With PET-OMat-S (machine-learned potential), we obtain for Mn2SeTe (space group P2/m) (-1.5% uniaxial strain along [001]) a strain energy E_s of 1.244 meV atom⁻¹ and a uniaxial stress (tension positive) of -1.246 GPa.
Calculations on HfO₅W (space group I4mm) with LDA+U yield an effective mass of electrons of 0.42 m₀.
Calculations on MgTe₄Y₂ (space group P-6m2) with GGA-PBE yield a bulk elastic modulus of 33 GPa.
With optB88-vdW, we obtain for Cd₃HgS₆Zn₂ (space group P3m1) an effective mass of electrons of 0.11 m₀.
Calculations on MoNbO₅ (space group Amm2) (in the VMoO₅ lattice) with GGA-PBE (remark: doubtful) yield a DOS within ~0.2 eV of E_F of 0.263 states/eV per atom.
Calculations on Li₃PS₂Se₂ (space group Fmm2) (-3% [001] uniaxial strain) with HSE06@PBE yield a theoretical lowest direct band-gap energy E_dir of 2.630 eV.
Calculations on GaRu₆Sn (space group P-6m2) with revPBE (remark: doubtful: it includes the strain energy of another functional's geometry) yield a formation energy per atom of 0.19 eV per atom.
With GFN1-xTB (tight binding), we obtain for Ga3AlAs4 (space group Cm) a V/N of 23.4 Å³/atom.
Calculations on H₃LuO₃ (space group P6₃) (+3% isotropic strain within the (11-20) plane) with GGA-PBEsol yield a theoretical lowest direct band-gap energy E_dir of 3.668 eV.
Calculations on AsNa₃ (space group P6₃/mmc) with r2SCAN meta-GGA yield a theoretical bandgap of 0.68 eV.
With GGA-PBEsol, we obtain for AlN₄Sc₃ (space group P4/mmm) (+2.4% [110] uniaxial strain, lateral dimensions fixed) (remark: doubtful: the gap is so narrow that the bands may be crossed or inverted) a theoretical lowest direct band-gap energy E_dir of 0.027 eV.
With TPSS, we obtain for BaF₆Ge (space group R-3m) (+1.6% isotropic strain within the (0001) plane) a V/N of 14.5 Å³/atom. In the lab, unstrained BaF6Ge (R-3m) shows a volume of 13.63 Å³/atom (diffraction).
With GGA-PBE, we obtain for rhombohedral F₃Ni (space group R-3c) a magnetization M of 0.25 Bohr magnetons per atom.
Calculations on Fe3ZnN (space group Pm-3m) with GGA-PBE (remark: doubtful) yield a DOS within ~0.2 eV of E_F of 0.938 states/eV per atom, a spin polarisation of the electronic states near the Fermi level of 2.50 % and a maximum local spin moment of 1.590 Bohr magnetons.
With PET-OMat-S (machine-learned potential), we obtain for CsCl-type CoFe (-1.2% isotropic strain within the (001) plane) a softest optical mode frequency at q = 0 (negative if unstable) of 240.5 cm-1.
Calculations on LaSm (space group R-3m) with GGA-PBEsol yield a formation energy per atom of 0.01 eV per atom.